Computed values

Hf3Ga3Al2 (space group Pmmm, no. 47); PET-OMAD-S (machine-learned potential); bulk modulus B_0: 105 GPa
MgMn3Hg2Te6 (space group C2, no. 5), lattice fixed to that of MgCd3Hg2Te6; GGA-PBEsol; net magnetization: 1.25 μB/atom
rock-salt GaN (space group Fm-3m), +0.75% biaxial strain in the (110) plane; PET-OMat-S (machine-learned potential); V/N: 9.9 Å³/atom; vs experiment: unstrained GaN (P63mc): volume 11.52 Å³/atom (diffraction)
Sr2GaSiP (space group P21/m, no. 11); PET-OMat-S (machine-learned potential) (remark: without LO-TO splitting); highest Γ-point phonon frequency: 348 cm-1